crystal & space group & case & experiment & method & enthalpy of formation [eV per atom] \\
\hline
K2LiVF6 & Fm-3m & - & - & r2SCAN+U & -3.2 \\
LaZrGe & I4/mmm & - & - & DFT (r2SCAN) & -0.7 \\
full-Heusler Ir₂MnAl & - & - & - & DFT (r2SCAN) & -0.8 \\
BiAs₉Te₆ & R3m & - & - & r2SCAN+rVV10 & 0.0 \\
CeRh₂B₂ & Fddd & - & - & DFT (r2SCAN) & -0.7 \\
Ca₂BrCl₃ & Pmn2₁ & - & - & r2SCAN+rVV10 & -2.6 \\
Sc₂W₅Be₄C₉ & R3̄m & - & - & DFT (r2SCAN) & -0.2 \\
NaBaPtP & Pnma & - & - & DFT-PBE & -0.8 \\
K₃CuTe₂O₉ & Cmcm & - & - & DFT (r2SCAN) & -1.2 \\
KNi2P2 & C2/m & no spin & - & r2SCAN+rVV10 & -0.6 \\
Li₃YO₃ & Pm3̄m & - & - & DFT (r2SCAN) & -2.5 \\
SbBO₄ & Cmcm & - & - & DFT (r2SCAN) & -1.8 \\
cobalt dihydroxide & Cmc2₁ & - & Co(OH)2 (P-3m1): formation enthalpy -539.7 kJ/mol (298 K, pink form) & r2SCAN+rVV10 & -1.1 \\
Na3CuC4 & I-4m2 & - & - & DFT (r2SCAN) & 0.2 \\
Cs₂NiI₆ & Fm3̄m & - & - & DFT (r2SCAN) & -0.9 \\
barium titanium trisulfide & Cmc2₁ & - & - & DFT (r2SCAN) & -1.9 \\
W₄CoSi & I422 & - & - & DFT (r2SCAN) & -0.1 \\
BaVF₆ & P1̄ & - & - & r2SCAN+U & -3.6 \\
LuSF & R3̄m & - & - & hybrid DFT (HSE06) & -3.1 \\
LiLa₄RhSi₄ & P2₁/m & - & - & DFT-PBE & -0.7 \\
beta-manganese monoselenide & - & - & MnSe (Fm-3m): formation enthalpy -0.8109 eV/atom (powder, 298 K, Knudsen effusion at 1414-1628 K) & DFT-PBE & -0.4 \\
silver hexachlororhenate(IV) & R3̄ & - & - & r2SCAN+rVV10 & -0.8 \\
(SOCl₂)(POCl₃) & P2₁ & - & - & r2SCAN+D4 & -1.0 \\
Ca₂Mn₂AsCl₅ & R3̄m & - & - & r2SCAN+U+rVV10 & -1.9 \\
Li₇Zn₂F₁₁ & P1 & - & - & DFT (r2SCAN) & -3.0 \\
NiFe₂WN₄ & I4̄2m & - & - & DFT (r2SCAN) & -0.2 \\
BiCrO3 & I-42d & - & - & r2SCAN+U & -1.7 \\
Li₂AgTaO₄ & P2/c & - & - & DFT (r2SCAN) & -2.2 \\
layered lithium cobalt dioxide & - & - & formation enthalpy -678.1 kJ/mol (powder, 298 K, high-temperature oxide melt drop solution calorimetry) & DFT (r2SCAN) & -1.8 \\
spinel mercury chromite & - & - & - & DFT-PBE & -1.5 \\
Si₂O₃(OH)₂ & P2₁ & - & Si2O3(OH)2 (phase not stated): formation enthalpy -499.2 kcal/mol (298 K) & r2SCAN+rVV10 & -2.4 \\
Cs4CrSiP4 & P2/m & - & - & r2SCAN+rVV10 & -0.5 \\